Simulation summary

DFT (r2SCAN) gives HfPt3Sn3Zr2 [Amm2] a density of states within about 0.2 eV of the Fermi energy of 0.484 states/eV per atom.
hybrid DFT (HSE06) gives NiSiTa [P-62m] a density of states within about 0.2 eV of the Fermi energy of 0.407 states/eV per atom.
PET-OMAD-S (machine-learned potential) predicts that HfO8Si2Sn [Cmmm] has a Voigt–Reuss–Hill shear modulus of 131.1 GPa, a Young's modulus (Voigt–Reuss–Hill average) of 333.6 GPa, a Poisson's ratio from the Hill-averaged bulk and shear moduli of 0.272, a longitudinal sound velocity vl (polycrystalline) of 7.935 km/s, a speed of sound (shear waves, polycrystal) of 4.442 km/s and an elastic-constant Debye temperature TD of 682.8 K.
DFT-PBEsol gives Ga [Cmcm] (pressure: 6 GPa) (remark: without LO-TO splitting) a highest-frequency Γ mode without LO–TO splitting of 226 cm-1. In the lab, Ga (Cmce) at ambient pressure shows a highest zone-centre phonon of 246 cm⁻¹ (Raman scattering).
DFT-PBEsol gives AgCoSn4 [P4/mmm] a mean atomic volume of 21.9 A^3/atom.
DFT-PBEsol predicts that BCHf [P63/mmc] has a compression modulus of 272 GPa.
SevenNet-0 (machine-learned potential) predicts that LuO6SbZr [P312] has a frequency of the lowest Γ-point optical mode (negative values denote imaginary frequencies) of 94.66 cm-1.
DFT (LDA) predicts that Cd3HgSTe3 [P3m1] has a mean atomic volume of 30.9 A^3/atom.
MACE-MPA-0 (machine-learned potential) predicts that ReAg8 [I4/mmm] (on the lattice of RePt8) has a frequency of the lowest Γ-point optical mode (negative values denote imaginary frequencies) of 108.7 cm-1.
MACE-MPA-0 (machine-learned potential) predicts that C2N4V3Zr3 [P3m1] has an E_form of -1.06 eV/atom.
HSEsol predicts that K2NaP [F-43m] has a calculated band gap of 1.52 eV.
HSE06+D3(BJ) gives Pt3Se4Te2 [Cm] a calculated band gap of 0.00 eV.
HSE06+D3(BJ) gives Ga2In2S3Se [R3m] (-1% biaxial strain parallel to (0001)) a calculated band gap of 1.81 eV.
HSEsol gives CaSO4 [I41/amd] a calculated minimum direct energy gap of 7.943 eV.
DFT (r2SCAN) gives Mn3CoB2 [Fmm2] a volumetric mass density of 7.368 g/cc, an average nearest-neighbour interatomic distance of 2.157 Å, a cell length a of 4.249 Å, a lattice parameter b of 7.185 Å, a length of lattice vector c of 7.246 Å and an average distance between Mn and its 15 nearest neighbours of 2.510 Å.
DFT-PBEsol predicts that F3NO4Sn3 [R3] (pressure: 5 GPa) (remark: doubtful: two programs disagree under PBEsol) has a calculated minimum direct energy gap of 1.217 eV.